Task: estimate the GFN1-xTB (tight binding) result for rhombohedral In4GaAl2P7 [R3m, rhombohedral] (-2% [0001] uniaxial strain).
Answer: volume 24.0 Å³ per atom

Q: What does rVV10 give for monoclinic iron oxychloride [P2/c, monoclinic] (-0.5% [100] uniaxial strain)?
A: The volume is 16.2 Å³ per atom.
As measured, unstrained FeOCl (Pmmn) has a volume of 16.47 Å³/atom (diffraction).